{"compound": "TiMoS4", "space_group": "P-6m2", "system": "point defect Nb_Ti, 11.1% Nb substitution", "method": "GFN1-xTB (tight binding)", "remark": "doubtful: it relaxed to a cell whose proportions differ from the given one's by over 8%", "density of states within about 0.4 eV of the Fermi energy [states/eV per atom]": 0.406}
{"compound": "skippenite (Bi2Se2Te)", "space_group": "R-3m", "system": "point defect P_Te, 1/7 substitution", "method": "r2SCAN+D3(BJ)", "a-axis lattice constant [Å]": 4.211, "cell length c [Å]": 29.50, "average distance from the dopant site to its 6 nearest neighbors [Å]": 2.994, "volume change per atom [%]": -2.645}
{"compound": "PdCu3", "system": "(100) film, about 7 Å thick, with Li for the outermost Cu", "method": "DFT-LDA", "E_vac − EF [eV]": 3.7}
{"compound": "Ba8AuAg3", "space_group": "R-3m", "system": "neutral point defect Vac_Ag, 24-atom supercell", "method": "DFT (PBEsol)", "density of states within about 0.4 eV of the Fermi energy [states/eV per atom]": 1.112}
{"compound": "MgSn4ZnO6", "system": "sheet", "method": "DFT (PBEsol)", "remark": "doubtful", "EA [eV]": 2.6}
{"compound": "Bi2SSe2", "space_group": "R3m", "system": "2D form, number of layers: 1", "method": "optB86b-vdW", "remark": "doubtful", "VBM depth below vacuum [eV]": 6.4}
{"compound": "Ti3Nb2C2N3", "space_group": "I4/mmm", "system": "(110) surface, 8.6 Å film", "method": "HSE12s", "density of states within about 0.2 eV of the Fermi energy [states/eV per atom]": 0.314}
{"compound": "LaY4Al2", "system": "(11-20)-cut slab, thickness: approx. 8 Å, indexing: ordered cell, substitution: Ga for outermost Al", "method": "HSE12", "E_vac − EF [eV]": 3.4}
{"compound": "RuCo4Si5", "space_group": "P4/mmm", "system": "(101) surface, 11.1 Å film", "method": "PET-OMat-S (machine-learned potential)", "surface formation energy [J m⁻²]": 1.7}
{"compound": "HfZr2Ti3N6", "space_group": "P2/m", "system": "neutral point defect C_i, 24-atom supercell", "method": "HSE06 hybrid DFT", "density of states within about 0.4 eV of the Fermi energy [states/eV per atom]": 0.284}
{"compound": "HfV3Ga2N2", "space_group": "P3m1", "system": "point defect O_N (next to 3 Hf and 3 V), 1/8 substitution", "method": "r2SCAN meta-GGA", "substitutional energy [eV]": -0.8}
{"compound": "Ti6ZnBi", "space_group": "P-6m2", "system": "point defect Sb_Bi, 1/6 substitution", "method": "DFT (PBEsol)", "remark": "doubtful: the average over energy may be far from the value at the Fermi level itself, and can even change the other way", "density of states within about 0.4 eV of the Fermi energy [states/eV per atom]": 1.195}
{"compound": "Pb2CdTe3", "space_group": "Immm", "method": "v2-sregTM", "density of states within about 0.4 eV of the Fermi energy [states/eV per atom]": 0.134}
{"compound": "HT-TiPtGe", "method": "BEEF-vdW", "density of states within about 0.4 eV of the Fermi energy [states/eV per atom]": 0.484}
{"compound": "Mn3Ru3ZnP4", "space_group": "P-6m2", "system": "point defect B_P (9-fold site), 1/12 substitution", "method": "r2SCAN meta-GGA", "substitutional energy [eV]": 0.7}
{"compound": "Ba2Pt3PdGe4", "space_group": "P-4m2", "system": "neutral point defect Vac_Ba, 30-atom host supercell, chemical potentials taken from the elemental phases", "method": "DFT (PBEsol)", "formation enthalpy [eV]": 3.7}
{"compound": "MgAg6Bi", "space_group": "P-6m2", "system": "neutral point defect Bi_Ag (site 2 of 2), 24-atom host supercell, chemical potentials taken from the elemental phases", "method": "TPSS", "remark": "doubtful: it includes the strain energy of another functional's geometry", "formation enthalpy [eV]": 0.4}
{"compound": "Sr3Ag2Zn2P4", "space_group": "P-3m1", "system": "point defect Te_P (3-fold site), 1/12 substitution", "method": "r2SCAN+D3(BJ)", "density of states within about 0.4 eV of the Fermi energy [states/eV per atom]": 0.212}
{"compound": "Lu3ScC3", "space_group": "Cc", "method": "PET-OMat-S (machine-learned potential)", "mean atomic volume [Å³/atom]": 15}
{"compound": "AgNCO", "space_group": "P21/m", "system": "point defect As_Ag, 1/8 substitution", "method": "HSE06 hybrid DFT", "remark": "doubtful", "calculated width of the largest electronic gap close to EF [eV]": 1.520}
{"compound": "BiSb3Se4Te2", "space_group": "Cm", "system": "2D form, 2-layer", "method": "r2SCAN+D3(BJ)", "calculated lowest direct band-gap energy E_dir [eV]": 0.875}
{"compound": "Ti5CrSi2", "space_group": "P-4m2", "method": "WC", "remark": "doubtful: it includes the strain energy of another functional's geometry", "alloy formation enthalpy from the Pm-3n parent compounds Ti3Si and Cr3Si [meV per atom]": 36.08}
{"compound": "Hf4ZrCo5", "space_group": "P4/mmm", "method": "r2SCAN meta-GGA", "remark": "doubtful", "net magnetization [μ_B/atom]": 0.5}
{"compound": "Pt12NbAl17", "space_group": "P-31m", "method": "BEEF-vdW", "density of states within about 0.4 eV of the Fermi energy [states/eV per atom]": 0.283}
{"compound": "Zr2NbSe6", "system": "point defect Te_Se (next to 1 Nb and 2 Zr) in a sheet, 1/18 substitution", "method": "r2SCAN meta-GGA", "substitutional energy [eV]": 0.8}
{"compound": "HfZr4C4N(001) surface", "space_group": "I4/mmm", "system": "11.6 Å thin film", "method": "r2SCAN+D3(BJ)+SOC", "E_vac − EF [eV]": 3.5}
{"compound": "Cu12AlSn3", "space_group": "P-6m2", "method": "PET-OMat-S (machine-learned potential)", "transverse sound velocity vt of the polycrystalline aggregate [km s⁻¹]": 2.226, "Debye temperature (elastic) [K]": 308.7}
{"compound": "MnTe2", "space_group": "P-3m1", "method": "r2SCAN+rVV10", "remark": "without LO-TO splitting", "highest phonon wavenumber at q = 0 (without LO–TO splitting) [1/cm]": 232, "measured": "MnTe2 (Pa-3): highest zone-centre phonon 183 cm⁻¹ (single crystal, polarised Raman scattering)"}
{"compound": "A15 Ti3Ir", "space_group": "Pm-3n", "system": "point defect Sb_Ti, 1/24 substitution", "method": "HISS", "density of states within about 0.4 eV of the Fermi energy [states/eV per atom]": 0.630}
{"compound": "Ba2Ir2BGe2", "space_group": "C2/m", "system": "(010) surface, 6.4 Å film", "method": "HSE06 hybrid DFT", "calculated VBM–CBM gap [eV]": 0.0}
{"compound": "CuCo2As2O8", "space_group": "P-1", "system": "Sb substituting for As, 1 in 8", "method": "DFT (PBEsol)", "remark": "doubtful: the cell isn't fully relaxed", "calculated E_LUMO − E_HOMO [eV]": 0.000}
{"compound": "MgZrNb2O8", "space_group": "P2", "system": "point defect Y_Zr, 1/4 substitution", "method": "r2SCAN meta-GGA", "substitutional energy [eV]": 2.4}